crystal & symmetry & case & functional & remark & result & experiment \\
\hline
Mg3Hg2ZnS6 & P3m1 & - & DFT-r2SCAN & doubtful & mean lattice thermal conductivity at 300 K 2.412 W/(m K); lattice thermal conductivity across the c axis at 300 K 3.376 W/(m K); lattice thermal conductivity along the c axis at 300 K 0.485 W/(m K); mean lattice thermal conductivity at 300 K with a single isotope of each element 2.477 W/(m K) & - \\
BaPdGe3 & I4mm & at 2 GPa & DFT-HSE06 & - & density of states within about 0.2 eV of the Fermi level 0.310 states/eV per atom & - \\
PdSn2 & Fm-3m & - & DFT-r2SCAN & - & electron-phonon coupling constant λ 0.450; electrons' mean free path at 300 K 10.44 nm & - \\
cesium tribromide & R-3m & - & DFT-HSE06 & - & formation energy -1.1 eV/atom & CsBr3 (Pnma): formation enthalpy = -432.6 kJ/mol (298.15 K, National Bureau of Standards evaluation of measurements) \\
Ta3Ru & Fm-3m & - & rev-vdW-DF2 & - & density of states within about 0.2 eV of the Fermi level 0.608 states/eV per atom; mean Fermi velocity 5.068 10⁵ m/s; energy relative to the P4/mmm structure 59.86 meV/atom & - \\
Fe3NiCo2 & Cmmm & in the Fe3PtCo2 lattice & PET-OMat-S (machine-learned potential) & - & lowest optical phonon at the zone centre (negative if imaginary) 125.5 cm⁻¹ & - \\
ordered MgGeP0.5As0.5Bi & C2 & - & vdW-DF-cx & - & energy of mixing from Mg2Ge2PAs3 and Mg2Ge2PBi3 in the C2 structure 27.35 meV/atom & - \\
ZnSnSe3 & R-3 & - & DFT-r2SCAN & - & lowest optical phonon at the zone centre (negative if imaginary) 56.08 cm⁻¹ & - \\